Computed values

Compound & Space group & Case & Theory & Remark & Result & experiment \\
\hline
N2 Ti1 V1 W2 & C222$_{1}$ & -2% (001) biaxial strain & DFT (r2SCAN) & - & cell parameter a 5.845 Å; unit-cell parameter b 7.617 Å; c-axis length 6.050 Å; ρ 12.19 g cm⁻³; mean nearest-neighbour distance 2.049 Å; d$_{min}$(W–first shell) 2.065 Å & - \\
H4 Mg1 Sr1 & Cmc2$_{1}$ & P = 6 GPa & DFT-PBE & - & static dielectric constant κ 12 & - \\
Hf2 N2 O1 & I4/mmm & - & DFT-PBEsol & - & G$_{VRH}$ 43.68 GPa; Young's modulus (Voigt–Reuss–Hill average) 120.7 GPa & - \\
Al1 Mn1 Ni1 & P6$_{3}$/mmc & - & DFT-PBE & - & theoretical band-gap energy 0.0 eV & - \\
gold & Fm-3m & - & DFT (LDA) & - & density of electronic states g(E) within roughly 0.2 eV on either side of the Fermi level 0.280 states/eV per atom; mean magnitude of the group velocity on the Fermi surface 13.46 10⁵ m/s; G$_{VRH}$ 25.05 GPa; Young's modulus (Voigt–Reuss–Hill average) 72.07 GPa; C$_{11}$ 213.4 GPa; C$_{12}$ 186.0 GPa & shear modulus 28 GPa (fcc, polycrystal), Young's modulus 82.7 GPa (wrought), C11 186 GPa (fcc, single crystal, 298 K), C12 157 GPa (fcc, single crystal, 298 K) \\
ordered SrHf$_{0.5}$Ti$_{0.5}$O$_{3}$ & Amm2 & -2% (001) biaxial strain & DFT (LDA) & doubtful & average electron effective mass 2.07 m_0 & - \\
B2 La1 Sc1 Se6 & R-3 & - & DFT-PBEsol & - & average electron effective mass 0.92 m_0 & - \\
Bi1 Co4 O7 Sr1 & Cmc2$_{1}$ & - & PBE+U & - & magnetic moment per atom 0.0 μB/atom & - \\
Ge5 Li13 & P-3m1 & lattice fixed to that of Li$_{13}$Sn$_{5}$ & r2SCAN+SOC & - & theoretical band-gap energy 0.0 eV & - \\
Cr5 N7 W2 & P-6m2 & - & PET-OMat-S (machine-learned potential) & - & cell volume per atom 9 A^3/atom & - \\
Ag1 Cu1 Pt1 Sn1 & F-43m & - & DFT-PBE & - & cell volume per atom 17 A^3/atom & - \\
beta′-AgZn & - & - & LDA+SOC & - & density of electronic states g(E) within roughly 0.2 eV on either side of the Fermi level 0.242 states/eV per atom; mean magnitude of the group velocity on the Fermi surface 14.08 10⁵ m/s & - \\
ordered WVSe$_{1.5}$Te$_{2.5}$ & P3m1 & AFM stacking of FM (0001) layers & DFT-PBEsol & - & density of electronic states g(E) within roughly 0.4 eV on either side of the Fermi level 0.387 states/eV per atom; maximum local spin moment 0.759 μ_B & - \\
Sb & Pm-3m & - & PBE+D3 & - & mean magnitude of the group velocity on the Fermi surface 15.66 10⁵ m/s & - \\
Nb3 Se4 & P6$_{3}$/m & - & PET-MAD-S 1.6 (machine-learned potential) & - & C$_{44}$ 60.32 GPa; Poisson's ratio from the Hill-averaged bulk and shear moduli 0.220; aggregate compressional wave velocity V$_{P}$ 4.595 km/s; v$_{t}$ (polycrystal) 2.752 km/s; Debye temperature derived from elastic moduli 323.1 K & - \\
O11 Pb9 Ti1 & P4 & -2.25% (001) biaxial strain & PBE+D3(BJ) & - & cell volume per atom 19 A^3/atom & - \\
Al5 Cu1 Ir1 & P-6m2 & +3% (0001) biaxial strain & DFT-PBE & - & out-of-plane strain ε$_{⊥}$ for the (0001) orientation -2.913 % & - \\
cubic chromium(III) nitride & - & - & DFT-PBEsol & not the ground state & cell volume per atom 8 A^3/atom & volume 8.92 Å³/atom (diffraction) \\
Hg4 Pb1 S5 & Imm2 & +2% (100) biaxial strain & DFT (LDA) & - & orientationally averaged effective hole mass (harmonic average) 2.047 m_0 & - \\
ordered Mg$_{0.5}$Zn$_{0.5}$O & P3m1 & P3m1 configuration, 50% heteroatomic pairs & rigid-ion Morse (force field) & - & cell volume per atom 12 A^3/atom & - \\
Ta2PdSe6 & - & sheet, -0.8% uniaxial strain in its plane, at right angles to a shortest lattice vector & MACE-MPA-0 (machine-learned potential) & - & energy relative to the unstrained structure 0.582 meV atom⁻¹; uniaxial membrane stress (negative in compression) -0.653 N/m & - \\
C1 Ge2 Si1 & P3m1 & P = 1.5 GPa & r2SCAN+rVV10 & - & theoretical band-gap energy 0.0 eV & - \\
ordered Ge$_{0.1}$Si$_{0.9}$ & R3m & (0001) in-plane biaxial strain of -2.25%, no out-of-plane cell relaxation & PET-OMAD-S (machine-learned potential) & - & energy relative to the unstrained structure 14.26 meV atom⁻¹; average in-plane stress (tensile positive) -5.260 GPa & - \\
Zn4S3Se & Pm & -0.75% uniaxial strain along [001] & Stillinger-Weber (force field) & - & energy relative to the unstrained structure 0.318 meV atom⁻¹; uniaxial stress (tension positive) -0.631 GPa & - \\
ordered In$_{0.25}$Al$_{0.75}$P$_{0.5}$Sb$_{0.5}$ & Pm & - & DFT-PBE & - & cell volume per atom 26 A^3/atom & - \\
Co1 Fe1 O6 Sc2 & R3 & - & PET-OMat-S (machine-learned potential) & - & cell volume per atom 11 A^3/atom & - \\
ordered NbAs$_{0.375}$P$_{0.625}$ & Cm & +1% (001) biaxial strain & DFT (r2SCAN) & - & energy relative to the unstrained structure 3.045 meV atom⁻¹; average in-plane stress (tensile positive) 2.966 GPa & - \\
ordered In$_{0.5}$Al$_{0.5}$Sb & P3m1 & - & PET-OMat-S (machine-learned potential) & - & bulk elastic modulus 42 GPa & - \\
orthorhombic ZnGeN2 & Pna21 & +2.4% biaxial strain in the (010) plane, other dimensions held & HSE06@PBE & - & theoretical smallest direct gap 2.609 eV & unstrained ZnGeN2 (Pna21): band gap 3.42 eV (powder) \\
B2 Co1 Fe2 Ni1 & Fmm2 & (001) in-plane biaxial strain of +2.25%, no out-of-plane cell relaxation & DFT (LDA) & - & mean nearest-neighbour distance 2.115 Å; d$_{min}$(Fe–first shell) 2.130 Å; longest center-to-vertex distance in the Fe coordination polyhedron 2.682 Å & - \\
Be3 O4 Zn1 & Amm2 & +2.4% shear, axes [001] and [010] & RPBE & - & average electron effective mass 0.46 m_0 & - \\
Mo1 Re1 S3 Se1 & P3m1 & - & PBE+D3(BJ) & - & cell volume per atom 18 A^3/atom & - \\